Simulation summary

Calculations on Mg2ZnO3 [Cmc21] with MACE-MPA-0 (machine-learned potential) yield a cell volume per atom of 12.2 Å3/atom. With PBE, we obtain for gold aluminum gallium telluride (Au3AlGa2Te6) [No. 8] a cell volume per atom of 32.9 Å3/atom. In experiments on SrTiO3 (Pm-3m), the volume is 11.85 Å³/atom (diffraction). Calculations on strontium titanate [No. 38] with PBE yield a cell volume per atom of 12.3 Å3/atom. Calculations on double perovskite cesium sodium indium chloride with PET-OMat-S (machine-learned potential) yield a cell volume per atom of 31.1 Å3/atom. Calculations on AsN [Cmc21] with rev-vdW-DF2 yield a cell volume per atom of 14.9 Å3/atom. When BN (F-43m) is measured, the volume is 5.91 Å³/atom (diffraction). Calculations on wurtzite boron nitride with r²SCAN yield a cell volume per atom of 5.9 Å3/atom. Calculations on magnesium zinc oxide (Mg5ZnO6) [No. 157] with PBE yield a cell volume per atom of 12.2 Å3/atom. With PBE+D3(BJ), we obtain for In4Se3S [No. 31] a cell volume per atom of 28.8 Å3/atom. Calculations on cobalt nickel silicide (Co3NiSi4) [No. 146] with LDA yield a cell volume per atom of 10.5 Å3/atom. Calculations on potassium lead phosphide (K2Pb3P) [No. 166] with LDA yield a cell volume per atom of 29.5 Å3/atom. With PET-OMat-S (machine-learned potential), we obtain for CoNiAl2 intermetallic [No. 123] a cell volume per atom of 11.8 Å3/atom. Calculations on Mg2Cd2S2TeSe [No. 35] with PET-OMAD-S (machine-learned potential) yield a cell volume per atom of 26.8 Å3/atom. With PBE, we obtain for indium gold copper antimonide (InAuCuSb) [No. 156] a cell volume per atom of 21.4 Å3/atom. With MACE-MPA-0 (machine-learned potential), we obtain for Y2ScNbO7 [Cm] a cell volume per atom of 16.4 Å3/atom. Calculations on HfSnSe2Te2 [No. 6] with r2SCAN+D3(BJ) yield a cell volume per atom of 29.5 Å3/atom. Calculations on Sc5N4P [No. 87] with MACE-MPA-0 (machine-learned potential) yield a cell volume per atom of 12.9 Å3/atom. Experimentally, BaFe2As2 (I4/mmm) has a volume of 20.43 Å³/atom (293 K, diffraction). With CHGNet 0.3.0 (machine-learned potential), we obtain for tetragonal Ba122 a cell volume per atom of 20.1 Å3/atom. Measurements on LaGaO3 (R-3c) find a volume of 11.91 Å³/atom (diffraction). With PBEsol, we obtain for rhombohedral LaGaO3 [R-3c] a cell volume per atom of 11.7 Å3/atom. With SevenNet-l3i5+D3(BJ) (machine-learned potential), we obtain for Al2TeSe [No. 160] a cell volume per atom of 28.7 Å3/atom. With WC, we obtain for Al3As2Sb [No. 44] a cell volume per atom of 25.3 Å3/atom. With PBEsol, we obtain for Ga2PAs [P3m1] a cell volume per atom of 21.3 Å3/atom. Calculations on SiC3 [No. 115] with revPBE yield a cell volume per atom of 8.2 Å3/atom. Experimentally, PbTe (Fm-3m) has a volume of 33.36 Å³/atom (120 K, diffraction). Calculations on rock-salt lead telluride with MACE-MPA-0 (machine-learned potential) yield a cell volume per atom of 35.4 Å3/atom. With r²SCAN, we obtain for CsCl-type CsBr [Pm-3m] a cell volume per atom of 40.4 Å3/atom.